Simulation summary

crystal & symmetry & system & functional & remark & vacuum work function [eV] & observed \\
\hline
YLaTe₆ & - & neutral tellurium vacancy (VTe) (next to 2 La and 4 Te) in a sheet, 32-atom host supercell & AM05 & doubtful & 5.01 & - \\
ordered Ta₀.₅Nb₀.₅P & Pc, monoclinic & (010) facet, 4.7 Å thick & PBEsol & - & 4.75 & - \\
Ga3AsBi2 & Imm2 & (010) surface, 13.0 Å film & PBE & - & 4.11 & - \\
GeSSe & - & Ta substituting for Ge (next to 2 S and 4 Se) in a sheet, 1 in 16 & PBEsol & - & 5.72 & - \\
Cu₂ThGe₂ & I4/mmm, tetragonal & (100) facet, 4.1 Å thick & r2SCAN & - & 4.19 & - \\
ordered CuSe₀.₅Te₀.₅ & Pmm2, orthorhombic & 2D sheet, number of layers: 2 & PBE+D3(BJ) & doubtful & 5.13 & - \\
Ni₃Pd₂ & C2/m, monoclinic & (001) facet, 16.4 Å thick & PBEsol & - & 4.63 & - \\
NbTaN & P3m1, trigonal & (112̄0) facet, 4.7 Å thick & PBEsol & - & 3.58 & - \\
α2-GaTi₃ & - & (0001) facet, 20.7 Å thick & r2SCAN & - & 4.13 & - \\
VScSi₄ & - & slab cut parallel to the (110) plane, thickness ≈ 8 Å, indices referred to the ordered cell, La substituted for the outermost Sc & PBE & doubtful: the cells may differ in a second way, such as a distortion that only some of them made, so their differences needn't come from the stated change & 3.40 & - \\
aluminium antimonide & - & slab cut parallel to the (100) plane, thickness ~14 Å, As replacing the outermost Sb atoms & r2SCAN+rVV10 & - & 4.35 & - \\
Al2InGaTe3Se & Immm & (010) surface, 11.7 Å film & PBEsol & - & 4.17 & - \\
dititanium monoxide & - & slab cut parallel to the (101̄0) plane, around 10 Å in thickness & PBE & - & 3.61 & - \\
GeSi₄C & Cm, monoclinic & (010) facet, 5.4 Å thick & PBEsol & - & 4.93 & - \\
HfZrN2 & P-6m2 & (11-20) surface, 9.4 Å film & PBE & - & 3.82 & - \\
C49 titanium disilicide & Cmcm, orthorhombic & (001) facet, 5.3 Å thick & PBEsol & - & 4.50 & TiSi2 (Fddd): work function 3.95 eV \\
cubic trisodium bismuthide & - & (110) facet, 8.1 Å thick & PBE & - & 3.76 & - \\
NbMo2 & - & (10-10) film, about 12 Å thick ({211} on the underlying cubic axes), with Re for the outermost Mo & LDA & - & 4.72 & - \\
NbNBr & P3m1, trigonal & 2D sheet, number of layers: 2 & LDA & doubtful & 4.95 & - \\
CoNi3B2 & Fmm2 & (110) surface, 7.3 Å film & PBE & - & 4.81 & - \\
WGeSi & Fmm2, orthorhombic & (010) facet, 20.9 Å thick & LDA & - & 4.65 & - \\
B20 RuGe & - & (001) facet, 9.7 Å thick & PBE & - & 4.59 & - \\
ordered CoGe₀.₅Si₀.₅ & P2₁, monoclinic & (001) facet, 13.4 Å thick & PBEsol & - & 4.60 & - \\
CuRuBC & Amm2, orthorhombic & (010) facet, 5.3 Å thick & rev-vdW-DF2 & - & 5.23 & - \\
TaTi & Pm-3m & (110) surface, 6.9 Å film & rev-vdW-DF2 & - & 4.91 & - \\
palladium diselenide & Pa3̄, cubic & (010) facet, 9.4 Å thick & r2SCAN & - & 4.77 & PdSe2 (puckered pentagonal layered, Pbca): work function 4.88 eV (film, 20 layers, Kelvin probe force microscopy) \\
AlNaSi & - & slab cut parallel to the (100) plane, thickness ~8 Å, Zn replacing the outermost Al atoms & PBE+D3(BJ) & - & 3.77 & - \\
Cu2NI & I-4m2 & (100) surface, 7.1 Å film & LDA & - & 5.41 & - \\
SrAg2 & Imma & (110) surface, 6.0 Å film & PBEsol & - & 3.28 & - \\
TaNbN2 & P-6m2 & (11-20) surface, 5.9 Å film & r2SCAN+SOC & - & 3.91 & - \\
ordered Sc₀.₅In₀.₅N & C2/m, monoclinic & (010) facet, 8.2 Å thick & PBE & - & 4.21 & - \\
lithium iron arsenide & P4/nmm, tetragonal & (100) facet, 9.3 Å thick & PBEsol & doubtful & 4.21 & - \\